monoclinic ordered Mg0.5Cd0.5As2 [Pc, monoclinic]; r²SCAN; bulk modulus 49 GPa
hexagonal Ta2Co3Al [P6_3/mmc, hexagonal]; r²SCAN; bulk modulus 203 GPa
trigonal Sc5Ta3B4C6 [P3m1, trigonal]; r²SCAN; bulk modulus 220 GPa
tetragonal CsHf2Ge2S2 [I4/mmm, tetragonal]; r²SCAN+rVV10; bulk modulus 74 GPa
cubic perovskite BaZrO3; r²SCAN; bulk modulus 163 GPa
rhombohedral Li2Ni5O6 [R-3m, rhombohedral]; r²SCAN+U+rVV10; bulk modulus 146 GPa
orthorhombic Ru2MnSn [Cmcm, orthorhombic]; r²SCAN; bulk modulus 196 GPa
orthorhombic TiRe2B4 [Immm, orthorhombic]; r²SCAN; bulk modulus 329 GPa
orthorhombic PbO [Ibam, orthorhombic]; r²SCAN+rVV10; bulk modulus 28 GPa; vs expt.: PbO (massicot, Pbcm): bulk modulus = 22.7 GPa (single crystal, isothermal, single-crystal XRD compression)
monoclinic CsThCuPo3 [P2_1/m, monoclinic]; r²SCAN+rVV10; bulk modulus 21 GPa
tetragonal GdSiPN4 [I-4, tetragonal]; r²SCAN; bulk modulus 148 GPa
monoclinic NiPtP6 [C2/m, monoclinic]; r²SCAN; bulk modulus 125 GPa
Bi2Zn13SnO8F24 [P2/m]; r²SCAN+rVV10; bulk modulus 126 GPa
HfZrSi2O8 [I-4m2]; r²SCAN; bulk modulus 232 GPa
cubic SrPd3Se4 [Pm-3n, cubic]; r²SCAN; bulk modulus 84 GPa
trigonal CuNi16IrO18 [P312, trigonal]; r²SCAN+U; bulk modulus 209 GPa
monoclinic La2LuZr4S10 [C2/m, monoclinic]; r²SCAN; bulk modulus 90 GPa
tetragonal TiW2O6 [P4_2/mnm, tetragonal]; r²SCAN; bulk modulus 282 GPa
Y3AuO6 [Cmmm]; GGA-PBEsol; bulk modulus 153 GPa
tetragonal ordered NiGe0.5Si1.5 [P4/nmm, tetragonal]; r²SCAN; bulk modulus 149 GPa
hexagonal HgScHf2N2 [P6_3/mmc, hexagonal]; r²SCAN; bulk modulus 173 GPa
η-carbide-type Hf4Co2N; r²SCAN; bulk modulus 174 GPa
Sc2PN [P63/mmc]; r²SCAN; bulk modulus 142 GPa
monoclinic Ba2Ir2Al [C2/c, monoclinic]; r²SCAN; bulk modulus 71 GPa
rhombohedral LaNi4 [R-3m, rhombohedral]; GGA-PBEsol; bulk modulus 128 GPa
MnCo2 [P-3m1]; r²SCAN; bulk modulus 161 GPa
hexagonal Re3N [P6_3/mmc, hexagonal]; r²SCAN; bulk modulus 409 GPa; vs expt.: Re3N (hexagonal, P-6m2): bulk modulus = 395 GPa (powder, experimental bulk modulus from cited work)
rhombohedral FrNb3O6 [R-3, rhombohedral]; r²SCAN+rVV10; bulk modulus 84 GPa
tetragonal BaLa2AlO4N [I4/mcm, tetragonal]; r²SCAN; bulk modulus 115 GPa
InAlTeO6 [P-31c]; r²SCAN+rVV10; bulk modulus 185 GPa
V2O5 [Pnma]; r²SCAN; bulk modulus 38 GPa; vs expt.: V2O5 (Pmmn): bulk modulus = 50 GPa
tetragonal Ti3Cu2Ag [P4/nmm, tetragonal]; r²SCAN; bulk modulus 125 GPa